{"formula": "GeMo3C3Sn", "sg": "Amm2", "xc": "PET-OMat-S (machine-learned potential)", "remark": "without LO-TO splitting", "highest Γ-point phonon frequency [cm⁻¹]": 670}
{"formula": "Sc2Se3 (scandium selenide)", "sg": "P21/m", "xc": "DFT (PBEsol)", "remark": "without LO-TO splitting", "highest Γ-point phonon frequency [cm⁻¹]": 308}
{"formula": "Au5Sn2", "sg": "P4/mmm", "xc": "DFT (PBEsol)", "remark": "without LO-TO splitting", "highest Γ-point phonon frequency [cm⁻¹]": 149}
{"formula": "BaSrScNbO6", "sg": "Cm", "case": "+0.5% biaxial strain in the (001) plane", "xc": "DFT (PBEsol)", "remark": "without LO-TO splitting", "highest Γ-point phonon frequency [cm⁻¹]": 793}
{"formula": "chalcopyrite CuGaS2", "sg": "I-42d", "case": "-3% uniaxial strain along [110], other dimensions held", "xc": "PET-OMat-S (machine-learned potential)", "remark": "without LO-TO splitting", "highest Γ-point phonon frequency [cm⁻¹]": 359, "experimental value": "unstrained CuGaS2 (chalcopyrite, I-42d): highest zone-centre phonon = 372 cm⁻¹ (Raman spectroscopy)"}
{"formula": "Zn5S4Te", "sg": "P3m1", "case": "-3% uniaxial strain along [1-100]", "xc": "PET-OMAD-S (machine-learned potential)", "remark": "without LO-TO splitting", "highest Γ-point phonon frequency [cm⁻¹]": 345}
{"formula": "MgAg2Cu intermetallic", "sg": "I4/mmm", "case": "-2.4% biaxial strain in the (110) plane", "xc": "PET-OMAD-S (machine-learned potential)", "remark": "without LO-TO splitting", "highest Γ-point phonon frequency [cm⁻¹]": 283}
{"formula": "InGa3AlAs2Sb3", "sg": "Cm", "case": "at 3 GPa", "xc": "DFT (PBEsol)", "remark": "without LO-TO splitting", "highest Γ-point phonon frequency [cm⁻¹]": 340}
{"formula": "LaGaCO", "sg": "R-3m", "xc": "DFT (PBEsol)", "remark": "without LO-TO splitting", "highest Γ-point phonon frequency [cm⁻¹]": 636}
{"formula": "zincblende CdSe", "case": "-3% biaxial strain in the (110) plane", "xc": "bond-order (force field)", "remark": "without LO-TO splitting", "highest Γ-point phonon frequency [cm⁻¹]": 239, "experimental value": "unstrained CdSe (zincblende, F-43m): zone-centre TO phonon = 169 cm⁻¹ (300 K)"}
{"formula": "InGeTe2", "sg": "R-3m", "case": "+0.5% uniaxial strain along [1-100]", "xc": "PET-OMat-S (machine-learned potential)", "remark": "without LO-TO splitting", "highest Γ-point phonon frequency [cm⁻¹]": 153}
{"formula": "Pb3SnO6 (lead tin oxide)", "sg": "R-3", "xc": "DFT-LDA", "remark": "without LO-TO splitting", "highest Γ-point phonon frequency [cm⁻¹]": 646}
{"formula": "Ta2W2Ru intermetallic", "sg": "I4/mmm", "xc": "vdW-DF2", "remark": "without LO-TO splitting", "highest Γ-point phonon frequency [cm⁻¹]": 186}
{"formula": "ZrRuCoAl", "sg": "F-43m", "xc": "HISS", "remark": "without LO-TO splitting", "highest Γ-point phonon frequency [cm⁻¹]": 306}
{"formula": "SrNiP (strontium nickel phosphide)", "sg": "P-6m2", "case": "on the lattice of SrPtP", "xc": "r2SCAN meta-GGA", "remark": "without LO-TO splitting", "highest Γ-point phonon frequency [cm⁻¹]": 224}
{"formula": "CoPt3 intermetallic", "sg": "I4/mmm", "xc": "HSE06 hybrid DFT", "remark": "without LO-TO splitting", "highest Γ-point phonon frequency [cm⁻¹]": 200}
{"formula": "spinel ZnGa2O4", "sg": "Fd-3m", "case": "-1.5% uniaxial strain along [111]", "xc": "r2SCAN+D3(BJ)-ATM", "remark": "without LO-TO splitting", "highest Γ-point phonon frequency [cm⁻¹]": 722, "experimental value": "unstrained ZnGa2O4 (Fd-3m): highest zone-centre phonon = 714 cm⁻¹ (Raman)"}
{"formula": "Na2Se", "sg": "P-3m1", "xc": "HSE06 hybrid DFT", "remark": "without LO-TO splitting", "highest Γ-point phonon frequency [cm⁻¹]": 186}
{"formula": "zincblende BeSe", "case": "+1.2% biaxial strain in the (111) plane", "xc": "HSE06 hybrid DFT", "remark": "without LO-TO splitting", "highest Γ-point phonon frequency [cm⁻¹]": 508, "experimental value": "BeSe (F-43m): highest zone-centre phonon = 501 cm⁻¹ (film, Raman scattering)"}
{"formula": "Cd3Hg2Se5 (cadmium mercury selenide)", "sg": "I-4m2", "xc": "r2SCAN meta-GGA", "remark": "without LO-TO splitting", "highest Γ-point phonon frequency [cm⁻¹]": 190}
{"formula": "SnSTe", "sg": "C2/m", "case": "+1.6% biaxial strain in the (100) plane", "xc": "rev-vdW-DF2", "remark": "without LO-TO splitting", "highest Γ-point phonon frequency [cm⁻¹]": 251}
{"formula": "MgSe2 (magnesium selenide)", "sg": "R-3m", "case": "+3.6% biaxial strain in the (0001) plane, other dimensions held", "xc": "AM05", "remark": "without LO-TO splitting", "highest Γ-point phonon frequency [cm⁻¹]": 262}
{"formula": "SiSTe", "sg": "R-3m", "case": "+0.75% biaxial strain in the (0001) plane", "xc": "HSE06+D3(BJ)", "remark": "without LO-TO splitting", "highest Γ-point phonon frequency [cm⁻¹]": 444}
{"formula": "MgNaAgSnS4", "sg": "I-4", "case": "+1.6% uniaxial strain along [001]", "xc": "r2SCAN meta-GGA", "remark": "without LO-TO splitting", "highest Γ-point phonon frequency [cm⁻¹]": 348}
{"formula": "Ba2Sb2O7", "sg": "Imma", "xc": "r2SCAN meta-GGA", "remark": "without LO-TO splitting", "highest Γ-point phonon frequency [cm⁻¹]": 735}
{"formula": "Li3MoO3F3", "sg": "R3", "xc": "DFT (PBEsol)", "remark": "without LO-TO splitting", "highest Γ-point phonon frequency [cm⁻¹]": 917}
{"formula": "Ba2SrCaS4 (barium strontium calcium sulfide)", "sg": "P2/m", "case": "+0.75% uniaxial strain along [100]", "xc": "DFT (PBEsol)", "remark": "without LO-TO splitting", "highest Γ-point phonon frequency [cm⁻¹]": 246}
{"formula": "ScTiCu4Al2", "sg": "P4/mmm", "xc": "PET-OMat-S (machine-learned potential)", "remark": "without LO-TO splitting", "highest Γ-point phonon frequency [cm⁻¹]": 311}
{"formula": "TaAlB4 (tantalum aluminum boride)", "sg": "P6/mmm", "xc": "MACE-MPA-0 (machine-learned potential)", "remark": "without LO-TO splitting", "highest Γ-point phonon frequency [cm⁻¹]": 816}
{"formula": "Pb5Si2C", "sg": "P3m1", "xc": "HISS", "remark": "without LO-TO splitting", "highest Γ-point phonon frequency [cm⁻¹]": 897}
{"formula": "WIrGe", "sg": "F-43m", "xc": "PET-MAD-S 1.6 (machine-learned potential)", "remark": "without LO-TO splitting", "highest Γ-point phonon frequency [cm⁻¹]": 218}
{"formula": "Mg2GeO4", "sg": "Fd-3m", "case": "+1% biaxial strain in the (001) plane", "xc": "DFT (PBEsol)", "remark": "without LO-TO splitting", "highest Γ-point phonon frequency [cm⁻¹]": 734, "experimental value": "unstrained Mg2GeO4 (Fd-3m): highest zone-centre phonon = 777 cm⁻¹ (powder, Raman)"}